HSE06 predicts that P substituting for Se (next to 1 Ge, 3 Li and 2 Zr) in Li2GeZrSe4 (P2/m) (1 in 16) (remark: doubtful: it includes the strain energy of another functional's geometry) has a substitution energy of 1.6 eV. In experiments on RbH2PO4 (Fdd2), a = 10.672, b = 10.8, c = 7.242 Å (diffraction, on the paper's own axes). r2SCAN gives ferroelectric RbH2PO4 (Fdd2) a lattice constant a of 10.73 Å, a lattice constant b of 10.89 Å and a lattice constant c of 7.284 Å.